Calculated properties

When the (0 0 1) surface of δ-Ni2Si (10.5 Å thin film) is calculated with PET-OMat-S (machine-learned potential), the surface energy is 2.12 J/m². We ran HSE06 on the (11-20) surface of GaAlAsSb (space group P3m1) (8.4 Å film) and found that its ionization potential is 5.45 eV. We ran optB88-vdW on the (100) surface of Co4Pt2Ni (space group C2/m) (12.7 Å film) (remark: doubtful: it includes the strain energy of another functional's geometry) and found that its surface energy is 2.39 J/m². We ran PET-OMat-S+D3(BJ) (machine-learned potential) on ZrHfS4 (space group #10) and found that its volume is 21.7 Å³ per atom. We ran PET-MAD-S 1.6+D3(BJ) (machine-learned potential) on SnMg2SiN4 (space group #82) and found that its elastic constant C44 is 137.0 GPa. Experiment gives bulk Ag (Fm-3m) a band gap of 0 eV (a metal, no gap). When the (0001) surface of hcp Ag (space group P63/mmc) (9.6 Å film) is calculated with PBEsol, the calculated band gap is 0.00 eV. We ran LDA on neutral antisite tellurium on the selenium sublattice (site 2 of 3) in Nb2Se3Te (space group #156) ((0001) biaxial strain ε = +1%, 24-atom cell, relative to the pure elements) (remark: doubtful: it includes the strain energy of another functional's geometry) and found that its formation energy is 0.65 eV. We ran rev-vdW-DF2 on the (1 1 0) surface of SnSi2 (space group #74) (film thickness: 7.7 Å, termination: H) and found that its ionization potential is 4.92 eV. We ran HSE06 on AlScN2 (space group #156) and found that its calculated band gap is 4.58 eV. Experiment gives bulk KSbS2 (C2/c) a band gap of 1.67 eV (polycrystal, 300 K, database entry flagged as not calculated). When the (0 0 1) surface of KSbS2 (space group #15) (11.7 Å thin film) is calculated with PBE0@PBE, the calculated band gap is 2.83 eV. We ran MACE-MPA-0+D3(BJ) (machine-learned potential) on MgSn3O4 (space group I4mm) and found that its volume is 17.6 Å³ per atom. When Ga3P2N (space group Cc) is calculated with PBEsol+D3, the volume is 16.7 Å³ per atom.